Al₈Ni₆Zn(101̄1) slab (space group R3̄), outermost layer Ni, subsurface Al, Al, Ni, Al, Ni, Al, Al, Ni and Al / r2SCAN meta-GGA / workfunction 4.2 eV
Al₁₁NO₁₅ (space group P1), Hᵢ center, in the growth that favours it most / r2SCAN with HSE06 band edges (remark: further charges may be stable) / E_form (E_F at midgap) 0.96 eV
monoclinic zirconium oxide, (F_{O} + Ca_{Zr}) complex / HSE06 hybrid DFT / net spin magnetic moment m_s at defect charge -1 0 μ_B
neptunium(IV) bromide (NpBr₄) (space group C2/m) / r2SCAN+rVV10 / energy above the convex hull 10 meV/atom / energy of cohesion 3.76 eV atom⁻¹ / mass density 5.50 g/cm3 / formation energy per atom including spin-orbit coupling -1.587 eV atom⁻¹; vs experiment: formation enthalpy -771.2 kJ/mol, or -1.5986 eV/atom (single crystal, 298 K)
CrVO4-type indium orthophosphate, Va_{O} center, site 8f at 0 0.25 0.06 / r2SCAN with HSE06 band edges (remark: further charges may be stable) / ZPL energy for electron capture by the +1 charge state 2.69 eV / Franck–Condon shift for electron capture at charge +1 1.78 eV / average vibrational quantum for electron capture by a centre of charge +1 61 meV / Huang–Rhys factor (lower bound) for electron capture in the +1 charge state 29.1 / classical ΔE_b for nonradiative electron capture at charge +1 0.11 eV / free-to-bound emission peak (radiative electron capture, initial q = +1) 0.90 eV
BeTe₄Zn₃ (space group I4̄2m), Li_{Zn} center, site 2a at 0 0 0, in the growth that favours it most / r2SCAN+rVV10 with HSE06 band edges / E_form (E_F at midgap) -0.44 eV
ordered Zr₀.₇₅Ti₀.₂₅O₂ (space group I4̄2m), Al_{Zr} center, site 4d at 0 0.5 0.25, in the growth that favours it most / r2SCAN with HSE06 band edges (remark: further charges may be stable) / defect formation energy at the valence band maximum (q = +2) 0.00 eV / defect formation energy at the valence band maximum (q = +1) 0.98 eV / defect formation energy at the valence band maximum (q = -1) 2.93 eV
Cd0.5Mn0.5Se (space group F-43m), random alloy / r2SCAN+rVV10 / mean magnitude of m_s(Mn) inside atomic spheres 4.26 μ_B
ZrSe5 (space group Cmcm) / r2SCAN+rVV10 / theoretical electronic band gap of a single layer 0.00 eV
CrSi₃Ti₄(100) slab (space group I4/mcm), outermost layer Ti, subsurface Si / r2SCAN meta-GGA / Ti surface-atom displacement along the outward normal, referenced to the slab center -0.06 angstrom
BiInTaO6 (space group P42nm), (100) surface, ending in O over 2 O / r2SCAN meta-GGA / azimuthally averaged tensile surface stress 1.3 N/m
O₅PSb(110) slab (space group C2/c), outermost layer O, subsurface P / r2SCAN meta-GGA / position of filled surface states above the valence band edge 1.89 eV / azimuthally averaged tensile surface stress 0.9 N/m
ordered ZrSe₀.₅S₁.₅(401̄) slab (space group C2/m), outermost layer Se, subsurface S, Zr and S / r2SCAN+rVV10 / Se surface-atom displacement along the outward normal, referenced to the slab center -0.17 angstrom
alpha-Al2O3 (space group R-3c), C on Al's site / r2SCAN meta-GGA / E(3+/2+) - E_VBM -0.33 eV / E(2+/1+) - E_VBM 0.00 eV / E(1+/0) - E_VBM 3.79 eV / E(0/1-) - E_VBM 4.30 eV
hexagonal ZrO (space group P-62m) / r2SCAN meta-GGA / volume per atom 13 Å³ per atom; vs experiment: ZrO (Fm-3m): volume 12.33 Å³/atom (diffraction)
Nb₂NiRuSn₂ (space group I4̄2d), Ge_{Sn} center, in the growth that favours it most / r2SCAN with HSE06 band edges / E_form (E_F at midgap) 0.42 eV